Computed values

stannite-type CZGeSe, +3% uniaxial strain along [110] | HSE06 hybrid DFT | calculated smallest direct gap: 0.763 eV | energy difference ΔE with respect to the unstrained lattice: 4.908 meV atom⁻¹ | uniaxial stress σ (positive in tension): 2.387 GPa; vs expt.: unstrained Cu2ZnGeSe4 (I-4): band gap = 1.38 eV (powder, diffuse reflectance)
InGa3AlSb5 in Cm, #8, +3% uniaxial strain along [1-100], other dimensions held | r2SCAN meta-GGA | energy difference ΔE with respect to the unstrained lattice: 7.579 meV atom⁻¹ | uniaxial stress σ (positive in tension): 2.676 GPa